First-principles data

## KIn2ClBr2 in I4/mmm, No. 139
PET-MAD-S 1.6 (machine-learned potential) results
remark: without LO-TO splitting
highest-frequency Γ mode without LO–TO splitting: 130 cm⁻¹

## MoSTe in P3m1, No. 156, point defect Mo_Te^{×} (site 1 of 3), 36-atom cell
r2SCAN+rVV10 results
remark: doubtful
net spin magnetisation per cell: 2 μB
largest on-site spin moment: 1.102 μB

## In3Ga2AlSb6 in Pmm2
r2SCAN+SOC results
computed energy gap between occupied and unoccupied states: 0.126 eV

## Na2PbGeCl6 in R3, No. 146
PBEsol results
remark: doubtful
average high-frequency dielectric constant: 3.917
directionally averaged long-wavelength refractive index: 1.979

## Ni2CuAl3 in P4/mmm, No. 123, point defect Mn_Cu, 1 in 4
BLYP results
remark: doubtful
net spin magnetisation per cell: 1.857 μB

## PtIn2 in Fm-3m, (311) surface, 3.8 Å film
HSE12 results
electronic density of states near the Fermi level (within about 0.2 eV): 0.661 states/eV per atom

## La3Ni2N3P2 in I4/mmm, No. 139
PBEsol results
B_0: 157 GPa

## ScTi2Ga4 in I4/mmm, No. 139, (101) facet, 8.3 Å film
PBEsol results
E_surf: 1.6 J/m^2

## L12 TaCo3 in Pm-3m, Mg substituting for Ta, 1 in 8
r²SCAN results
ΔE_sub: 2.3 eV

## RbAgS3 in C2/c, No. 15
LDA results
mean atomic volume: 24 Å³/atom

## In4NP2As in Pmm2, No. 25
r2SCAN+D3(BJ) results
electronic density of states near the Fermi level (within about 0.4 eV): 0.030 states/eV per atom

## tetragonal SnTiO3
PBEsol results
B_0: 76 GPa
experiment: SnTiO3 (R-3): bulk modulus = 23 GPa (synchrotron powder diffraction in a diamond anvil cell to 19 GPa)